Simulation summary

(111) ordered chalcopyrite ZnSnP₂ surface by r2SCAN+rVV10 (remark: may be polar) → E_surf 1.11 J/m²
(310) CsAu₄Sb₁₂ surface (space group Im3̄, #204) by DFT (r2SCAN) → electron work function 4.09 eV
chrysoberyl (BeAl₂O₄) by hybrid DFT (HSE06) → computed bandgap energy 8.38 eV [experiment: band gap = 9.0 eV (single crystal, 300 K, estimate from VUV reflection and luminescence excitation spectra)]
Sr₂ZrGe₄O₁₂ (space group P4/nbm, #125) by hybrid DFT (HSE06) → computed bandgap energy 4.93 eV
Ti₂OsIr₂Ge₂ (space group I4̄2d, #122) by DFT (r2SCAN) → total magnetic moment per atom 0.00 μ_B/atom
(001) Ba₃HfTi₂N₆ surface (space group P4/nmm, #129) by DFT (r2SCAN) (remark: on (001), C next to Ba, H to Ba and N) → r2SCAN activation energy for dissociation of adsorbed CH₄ 0.67 eV, energy barrier for dissociating gaseous CH₄ on the surface (r²SCAN) 0.55 eV, r2SCAN transition-state energy for CH₄ dissociation 0.55 eV
LiGaO₂ (space group Pna2₁, #33) by r2SCAN+rVV10 → total magnetic moment per atom 0.00 μ_B/atom
W₃B₂C₂ (space group P6₃/mmc, #194) by DFT (r2SCAN) → compression modulus 371 GPa
Pd₂S (space group P3̄m1, #164), face: (0 0 1) by RPBE (remark: on (0001)) → PZC (RPBE) 0.47 V, Cdl (RPBE) 13.1 μF/cm²
(101̄4) LaAuSb surface (space group P6₃/mmc, #194) by DFT (r2SCAN) → electron work function 3.62 eV
Mg2Sc2Sn2O9 (space group P-3) by hybrid DFT (HSE06) → total magnetic moment per atom 0.00 μ_B/atom
Fe₆GeSb₃ (space group Cmcm, #63) by DFT (r2SCAN) → crystal density 7.93 g/cm3, decomposition energy ΔEd (compound minus competing phases) 169 meV per atom, energy of cohesion 3.82 eV atom⁻¹, density of states at the Fermi level 0.51 per eV per atom
LiHf₄Ta₁₄Re₁₆Bi₄ (space group Amm2, #38) by DFT (r2SCAN) → crystal density 16.33 g/cm3, decomposition energy ΔEd (compound minus competing phases) 27 meV per atom, energy of cohesion 7.31 eV atom⁻¹, density of states at the Fermi level 0.29 per eV per atom
CuVS₃ (space group C222₁, #20) by DFT (r2SCAN) → crystal density 3.09 g/cm3, decomposition energy ΔEd (compound minus competing phases) 139 meV per atom, energy of cohesion 4.15 eV atom⁻¹
KSr₁₅MgAl₇Nb₈O₄₈ (space group R3m, #160) by DFT (r2SCAN) → ΔHf -3.19 eV atom⁻¹
Ta7Nb2Pb2 (space group I4/mmm), (001) surface by DFT (r2SCAN) → electron work function 4.18 eV